## SrSc2O4 in Ama2, -0.5% biaxial strain in the (010) plane
r2SCAN+SOC results
calculated band gap: 4.02 eV

## AgZnVO$_{4}$ in I-4, no. 82, +1.6% biaxial strain in the (100) plane, other dimensions held
HSE06 results
calculated band gap: 3.99 eV

## RaMgPH in P3m1, no. 156, +1% biaxial strain in the (0001) plane
HSE06 results
calculated band gap: 2.64 eV

## TaNb3S8 in C2/m
GFN1-xTB (tight binding) results
calculated band gap: 0.00 eV

## CaRuNiSi$_{2}$ in I-4m2, no. 119, on the lattice of CaRuPtSi2
HSE06 results
calculated band gap: 0.00 eV

## In$_{5}$P$_{4}$Sb in Cm, no. 8
HSE06 results
calculated band gap: 0.74 eV

## Al$_{8}$P$_{4}$As$_{3}$Sb in P3m1, no. 156
HSE06 results
calculated band gap: 0.96 eV

## Zn3CdS4 in P-43m
HISS results
calculated band gap: 3.46 eV
observed: Cd0.25Zn0.75S (alloy, P63mc): band gap = 3.2 eV (film, optical absorption)